DFT results

| Crystal | Space group | System | Functional | Remark | Result | measured |
|---|---|---|---|---|---|---|
| Ta2V | P4/nmm | - | PET-OMat-S (machine-learned potential) | - | formation energy 0.04 eV/atom | - |
| LuZrN$_2$ | R$\bar{3}$m | - | r2SCAN | - | density of states within about 0.2 eV of the Fermi level 0.233 states/eV per atom; mean Fermi velocity 8.360 10⁵ m/s; Drude plasma energy (mean over directions) 6.382 eV; Drude plasma energy (in the basal plane) 6.461 eV; Drude plasma energy (along c) 6.220 eV; resistivity times mean free path, ρλ (mean over directions) 11.18 10⁻¹⁶ Ω m² | - |
| YRhCoP$_2$ | I$\bar{4}$m2 | - | r2SCAN | not the ground state | formation energy -1.10 eV/atom | - |
| RbPbH$_2$ | C2 | - | r2SCAN | - | lowest optical phonon at the zone centre (negative if imaginary) 32.21 cm⁻¹; mean electronic relative permittivity 3.811; long-wavelength refractive index (mean over directions) 1.952 | - |
| Y$_2$ZnNi$_3$ | R$\bar{3}$m | - | MS1 | - | formation energy -0.35 eV/atom | - |
| KAgZrF6 | P312 | - | SCAN+rVV10 | - | electron effective mass 0.71 m_e | - |
| AgAlO2 | P63/mmc | - | HSE06 | - | computed band gap 2.88 eV | AgAlO2 (β, cristobalite type): band gap = 2.83 eV |
| Mg2Zn2SSe3 | P3m1 | +2% uniaxial strain along [11-20] | r2SCAN+D3(BJ)-ATM | - | volume 23.5 Å³/atom | - |
| NaLiSO4 | I-4 | - | HSE06 | - | computed smallest direct gap 7.556 eV | - |
| TaMo$_4$N$_5$ | Amm2 | - | r2SCAN | - | density 10.31 g/cm³; mean distance to the nearest neighbour 2.177 Å; lattice constant a 2.852 Å; lattice constant b 14.38 Å; lattice constant c 4.982 Å; mean distance from the Mo site to its 6 nearest neighbours 2.191 Å | - |
| SrCaCdI$_6$ | P312 | - | r2SCAN+D3(BJ) | - | formation energy -1.74 eV/atom | - |
| K$_2$PbGeBr$_6$ | R3 | at 3 GPa | PBEsol | without LO-TO splitting | highest zone-center phonon 178 cm-1 | - |
| TaAuNi$_2$ | I4/mmm | on the lattice of TaRhNi2 | r2SCAN | - | magnetic moment 0.00 μB/atom | - |
| rhombohedral bismuth telluride | - | at 1.5 GPa | PBEsol+D3(BJ) | - | computed band gap 0.32 eV | Bi2Te3 (rhombohedral tetradymite, R-3m) at ambient pressure: band gap = 0.15 eV (spectroscopy) |
| ordered Mg$_{0.25}$Hg$_{0.25}$Zn$_{0.5}$Se | R3m | - | r2SCAN | - | density 5.525 g/cm³; mean distance to the nearest neighbour 2.505 Å; lattice constant a 4.137 Å; lattice constant c 40.85 Å; mean distance from the Se site to its 4 nearest neighbours 2.543 Å | - |
| Ru$_5$CoAl$_6$ | P4/mmm | - | PET-OMat-S (machine-learned potential) | - | volume 13.3 Å³/atom | - |